DFT results

Within HSE06@PBE, Ga₂AlPAs₂ in Imm2 is found to have a calculated direct band gap of 1.955 eV.
Experimentally, unstrained HfCl4 (P2/c) has a volume of 27.35 Å³/atom (diffraction). HfCl₄ in P2/c (-1% biaxial strain in the (001) plane) was studied in PET-MAD-S 1.6+D3(BJ) (machine-learned potential), where its volume per atom equals 26.8 A^3/atom.